crystal; symmetry; system; theory; result; measured
Cs4Ni6AuPb2; R-3m; -; GGA-PBE; "cell length a 6.514 Å; unit-cell edge length c 29.71 Å"; -
Ba₂ZnAsBi; Ima2; +2.4% [100] uniaxial strain; GGA-PBE; "cell length a 7.096 Å; unit-cell parameter b 7.125 Å; unit-cell edge length c 14.01 Å; density 5.852 g/cm3; average nearest-neighbor distance 2.980 Å; minimum distance from Bi to its nearest neighbors 2.922 Å"; -
SnZrS₃Te; P3m1; biaxially strained by -0.5% in the (0001) plane; PBE+D3(BJ); "cell length a 3.701 Å; unit-cell edge length c 24.23 Å; density 5.011 g/cm3; average nearest-neighbor distance 2.631 Å; minimum distance from Te to its nearest neighbors 2.910 Å; longest Te–X distance (X = first-shell neighbor) 2.925 Å"; -
CuPdNiGa; F-43m; at 10 GPa; GGA-PBE; "cell length a 5.833 Å; density 9.984 g/cm3; average nearest-neighbor distance 2.526 Å; minimum distance from Ga to its nearest neighbors 2.526 Å; longest Ga–X distance (X = first-shell neighbor) 2.526 Å; relative change in volume ΔV/V0 -5.319 %"; -
NiPdSi; P6̄2m; -; GGA-PBE; "cell length a 6.154 Å; unit-cell edge length c 3.507 Å; density 8.367 g/cm3; average nearest-neighbor distance 2.380 Å"; -
Zr2NbWC4; C2/m; -; r²SCAN; "cell length a 10.72 Å; unit-cell parameter b 3.211 Å; unit-cell edge length c 5.557 Å; density 8.937 g/cm3; average nearest-neighbor distance 2.244 Å; conventional-cell β 99.93 °"; -
GeBiSbTe₄; -; sheet; GGA-PBE; "cell length a 4.308 Å; average nearest-neighbor distance 3.010 Å; thickness t measured between outermost atomic centres 11.25 Å; minimum distance from Bi to its nearest neighbors 3.060 Å; longest Bi–X distance (X = first-shell neighbor) 3.273 Å"; -
Si₂GeSn; P4̄m2; biaxially strained by -2% in the (001) plane; GGA-PBEsol; "cell length a 3.993 Å; unit-cell edge length c 5.876 Å; density 4.386 g/cm3; average nearest-neighbor distance 2.448 Å; minimum distance from Si to its nearest neighbors 2.415 Å; longest Si–X distance (X = first-shell neighbor) 2.547 Å"; -
51R-SiC; -; biaxially strained by +0.5% in the (0001) plane; r²SCAN; "cell length a 3.093 Å; unit-cell edge length c 128.3 Å; density 3.195 g/cm3; average nearest-neighbor distance 1.890 Å; minimum distance from C to its nearest neighbors 1.888 Å; longest C–X distance (X = first-shell neighbor) 1.895 Å"; unstrained SiC (51R, R3m): a = 3.073, c = 128.18 Å, density 3.218 g/cm³ (300 K)
NbTaO₅; C2/m; -2.4% [010] uniaxial strain; r²SCAN; "cell length a 7.744 Å; unit-cell parameter b 7.535 Å; unit-cell edge length c 6.968 Å; density 6.162 g/cm3; average nearest-neighbor distance 1.901 Å; minimum distance from Ta to its nearest neighbors 1.909 Å"; -
SnTiS₄; I4̄; -1.5% [001] uniaxial strain; LDA; "cell length a 5.317 Å; unit-cell edge length c 10.03 Å; density 3.452 g/cm3; average nearest-neighbor distance 2.271 Å; minimum distance from S to its nearest neighbors 2.245 Å; longest S–X distance (X = first-shell neighbor) 2.402 Å"; -
Al2SnO5; Cmcm; -0.8% biaxial strain in the (001) plane; GGA-PBEsol; "cell length a 3.623 Å; unit-cell parameter b 9.546 Å; unit-cell edge length c 10.14 Å; density 4.784 g/cm3; average nearest-neighbor distance 1.877 Å; minimum distance from Sn to its nearest neighbors 1.971 Å"; -
gamma-Zn3P2O8; P21/c; -; GGA-PBEsol; "cell length a 5.041 Å; unit-cell parameter b 8.442 Å; unit-cell edge length c 8.674 Å; density 4.001 g/cm3; average nearest-neighbor distance 1.640 Å; conventional-cell β 119.8 °"; Zn3P2O8 (monoclinic, C2/c): density 3.83 g/cm³
SnGeSi2O8; C2; -2% uniaxial strain along [100]; GGA-PBE; "cell length a 7.127 Å; unit-cell parameter b 7.291 Å; unit-cell edge length c 7.372 Å; density 3.255 g/cm3; average nearest-neighbor distance 1.684 Å; minimum distance from O to its nearest neighbors 1.647 Å"; -
C; R3̄m; -; rVV10; "cell length a 2.470 Å; unit-cell edge length c 20.62 Å; density 2.196 g/cm3; average nearest-neighbor distance 1.426 Å; minimum distance from C to its nearest neighbors 1.426 Å; longest C–X distance (X = first-shell neighbor) 1.426 Å"; C (graphite, P63/mmc): density 2.2 g/cm³ (single crystal)
Mo₅W₂; C2/m; -; GGA-PBEsol; "cell length a 9.422 Å; unit-cell parameter b 4.435 Å; unit-cell edge length c 5.205 Å; density 13.01 g/cm3; average nearest-neighbor distance 2.715 Å; conventional-cell β 95.69 °"; -
Al₂ScYN₄; R3̄m; -; GGA-PBEsol; "cell length a 3.112 Å; unit-cell edge length c 30.05 Å; density 4.819 g/cm3; average nearest-neighbor distance 2.155 Å"; -
FePt3Ni2; Pmmm; -; GGA-PBE; "cell length a 2.717 Å; unit-cell parameter b 3.678 Å; unit-cell edge length c 16.34 Å; density 15.43 g/cm3; average nearest-neighbor distance 2.649 Å; minimum distance from Ni to its nearest neighbors 2.645 Å"; -
Eu₃B₂Se₆; C2/c; -; PBE+U; "cell length a 10.61 Å; unit-cell parameter b 6.976 Å; unit-cell edge length c 16.25 Å; conventional-cell β 103.0 °"; -
ZnMgO₂; R3̄m; biaxially strained by -2.4% in the (0001) plane; GGA-PBE; "cell length a 2.969 Å; unit-cell edge length c 15.02 Å; density 5.289 g/cm3; average nearest-neighbor distance 2.109 Å; minimum distance from O to its nearest neighbors 2.095 Å; longest O–X distance (X = first-shell neighbor) 2.151 Å"; -
ZnMgRb₂H₆; Fm3̄m; -; GGA-PBEsol; "cell length a 7.954 Å; density 3.520 g/cm3; average nearest-neighbor distance 2.103 Å"; -
half-Heusler BiPtY; -; +1% [111] uniaxial strain; GGA-PBE; "cell length a 6.754 Å; density 10.63 g/cm3; average nearest-neighbor distance 2.919 Å; minimum distance from Y to its nearest neighbors 2.919 Å; longest Y–X distance (X = first-shell neighbor) 2.942 Å; average lateral strain -0.300 %"; unstrained BiPtY (half-Heusler (MgAgAs type), F-43m): a = 6.64 Å (single crystal, X-ray diffraction)
MoWO₆; P4mm; biaxially strained by +1% in the (001) plane; GGA-PBEsol; "cell length a 5.337 Å; unit-cell edge length c 3.952 Å; density 5.544 g/cm3; average nearest-neighbor distance 1.815 Å; longest Mo–X distance (X = first-shell neighbor) 1.902 Å; perpendicular strain ε⊥ along the (001) normal -0.864 %"; -
GeSi₂O₆; C2; -1% [100] uniaxial strain; GGA-PBE; "cell length a 8.714 Å; unit-cell parameter b 5.009 Å; unit-cell edge length c 5.599 Å; density 3.055 g/cm3; average nearest-neighbor distance 1.656 Å; minimum distance from O to its nearest neighbors 1.638 Å"; -